With DFT (PBE), we obtain for hexagonal YMgCu (P-62m, no. 189) a density of 4.55 g/cm3, a decomposition energy (negative if stable) of -2 meV atom⁻¹, a crystal binding energy relative to isolated atoms of 3.30 eV/atom and a DOS at the Fermi level of 0.83 per eV per atom.
Calculations on cubic CsNbCl6 (F-43m, no. 216) with hybrid DFT (HSE06) yield a calculated lowest direct bandgap of 3.34 eV.
With r2SCAN+rVV10, we obtain for monoclinic Eu8Cl15F (Pm, no. 6) a maximum magnetic moment on an individual atom of 6.88 μB, a net magnetization of 1.11 T and an energy of the lowest non-ferromagnetic order relative to the ferromagnetic state of 1 meV per magnetic atom.
With r2SCAN+U, we obtain for cubic NaNiF3 (Pm-3m, no. 221) a density of 3.77 g/cm3 and a decomposition energy (negative if stable) of 69 meV atom⁻¹.
With DFT (r2SCAN), we obtain for NiMnCr2O6 (R3) a formation energy of -2.1 eV/atom.
In the lab, InN (P63mc) shows a volume of 15.39 Å³/atom (diffraction). With DFT (r2SCAN), we obtain for InN (P63/mmc) an atomic volume of 13 Å^3/atom.
With r2SCAN+rVV10, we obtain for monoclinic CoFeO2(OH)2 (P21/c, no. 14) an atomic volume of 7 Å^3/atom.
Calculations on cubic KReO3 (Pm-3m, no. 221) with DFT (PBE) yield a density of 7.52 g/cm3, a crystal binding energy relative to isolated atoms of 5.32 eV/atom and a DOS at the Fermi level of 0.33 per eV per atom.
With DFT (r2SCAN), we obtain for tetragonal TiGa (I41/amd, no. 141) a density of 5.99 g/cm3, a decomposition energy (negative if stable) of 48 meV atom⁻¹, a crystal binding energy relative to isolated atoms of 4.24 eV/atom and a DOS at the Fermi level of 0.65 per eV per atom.
Calculations on monoclinic K2TlFe3O6 (C2, no. 5) with DFT (r2SCAN) yield a calculated band gap of 2.1 eV.
Calculations on tetragonal CeFe2P2 (I4/mmm, no. 139) with DFT (r2SCAN) yield a modulus of rigidity (G) of 88 GPa and an E-modulus of 198 GPa.
With hybrid DFT (HSE06), we obtain for RbAlGe2O6 (C2) a calculated lowest direct bandgap of 5.57 eV.
Calculations on rhombohedral Ba5CoMn3O11 (R3m, no. 160) with DFT (r2SCAN) (remark: the magnetic order is undecided) yield a net magnetization of 0.0 μB per atom.
Calculations on cubic NaCdF3 (Im-3, no. 204) with DFT (r2SCAN) yield a net magnetization of 0.0 μB per atom.
With r2SCAN+rVV10, we obtain for triclinic RbGeTaS5 (P-1, no. 2) an atomic volume of 25 Å^3/atom.
Calculations on KInSn2 (C2221) (start: r²SCAN) with GW (G0W0 from r2SCAN) yield a calculated band gap of 0.5 eV.